Computed values

Crystal  Space group  System  Method  Atomic volume [Å^3/atom]  experimental value
LaCuS2  P-421m  -  optB88-vdW  23.7  LaCuS2 (P21/c): volume = 20.86 Å³/atom (diffraction)
kotulskite (palladium monotelluride)  P6₃/mmc  +1% biaxial strain in the (0001) plane  r²SCAN  22.0  unstrained PdTe (P63/mmc): volume = 21.17 Å³/atom (diffraction)